First-principles data

[r2SCAN+SOC] Au1 Rh3 Y2 [R3̄m], palladium incorporated on the gold sublattice, 1/4 substitution: substitution energy E_sub = -0.09 eV
[HSE06] β-MoB₂ [R3̄m]: D(E) averaged from about 0.4 eV below to about 0.4 eV above EF = 0.253 states/eV per atom
[r2SCAN] V2WMoTe8 [P3m1], neutral Te vacancy (site 7 of 8), 48-atom cell, from the pure elements (remark: doubtful: it includes the strain energy of another functional's geometry): E_form = 1.32 eV
[PBEsol] Ca1 Ga3 Zn1 [I4mm]: lowest zone-centre optic mode frequency (negative when imaginary) = 74.37 1/cm
[r2SCAN] O5 Ta2 [Pmmn], yttrium incorporated on the tantalum sublattice, Y doping level: 12.5%: average of the 6 shortest interatomic distances from the doping site = 2.282 Å, ΔV_atom/V_atom = 1.763 %
[r2SCAN+rVV10] Br2 Co1 Cr1 S2 [P2₁/m], two-dimensional crystal, 2-layer slab: valence band maximum below the vacuum level = 6.25 eV
[MACE-MPA-0 (machine-learned potential)] Al1 O3 Sr1 [Pm3̄m]: compression modulus = 137 GPa
[r2SCAN] K2 O1 [P4₂/mnm]: atomic volume = 25.7 A^3/atom; vs experiment: K2 O1 (Fm-3m): volume 22.22 Å³/atom (diffraction)
[HSE06] Y4Ir4Ga [C2/m], neutral Ir interstitial, 27-atom cell: D(E) averaged from about 0.4 eV below to about 0.4 eV above EF = 0.408 states/eV per atom
[HSE06] Nb5 Se4 [I4/m], (001) face, 5.1 Å thick film: work function φ = 3.76 eV
[LDA] B2 Fe2 N3 Y3 [I4/mmm], (100) face, 3.4 Å thick film: net magnetization = 0.38 μ_B/atom
[r2SCAN+rVV10] PtAgCuAl9 [P4mm], Ga substituting for Al (site 9 of 9), 1 in 36: D(E) averaged from about 0.4 eV below to about 0.4 eV above EF = 0.281 states/eV per atom
[AM05] TiTaCu2Ge4 [P4mm], neutral Ta-on-Cu antisite, 32-atom cell: D(E) averaged from about 0.4 eV below to about 0.4 eV above EF = 0.333 states/eV per atom
[PBEsol] Hg1 S1 Te3 Zn3 [P3m1], (112̄0) face, 4.2 Å thick film: valence band maximum below the vacuum level = 5.60 eV
[r2SCAN+SOC] Ge2 Nb1 Si4 W2 [I4mm] (remark: doubtful: it includes the strain energy of another functional's geometry): E_f = -0.21 eV/atom
[r2SCAN] Al3 As3 In1 Sb1 [Amm2], neutral vacancy on the aluminum sublattice (next to 2 As and 2 Sb), supercell size: 32 atoms: computed widest DOS gap near the Fermi level EF = 0.305 eV, computed energy gap between occupied and unoccupied states = 0.000 eV
[HSE06] Ca2 H1 N1 [R3̄m], (112̄0) face, 3.5 Å thick film: computed Eg^dir = 2.112 eV
[evGW0@r2SCAN] Cs2TiF4Cl2 [C2/m], Br substituting for Cl, 1 in 8: computed widest DOS gap near the Fermi level EF = 7.809 eV, computed energy gap between occupied and unoccupied states = 7.809 eV
[MACE-MPA-0 (machine-learned potential)] Mg4 Pt5 Y1 [P4/mmm], (110) face, 9.4 Å thick film: surface energy = 0.95 J m-2
[PET-MAD-S 1.6+D3(BJ) (machine-learned potential)] Al1 B1 Ga1 In3 P6 [Cm]: E_f = -0.31 eV/atom
[r2SCAN] Cl2 I4 Rb2 Tc1 [C2/m], (110) face, 12.2 Å thick film: ⟨dNN⟩ = 2.752 Å, distance between the top and bottom atomic planes of the slab = 9.842 Å, shortest interatomic distance d_min = 2.339 Å
[r2SCAN] Ge1 Mg2 O6 Si1 [C2/m]: atomic volume = 8.6 A^3/atom
[TASK] BiSO3F [P21/m], (110) surface, 7.6 Å film: computed Eg^dir = 4.520 eV
[PBEsol+D3(BJ)] Ca2 Cl2 S1 [R3̄m], two-dimensional crystal, 3-layer slab: computed electronic band gap = 3.62 eV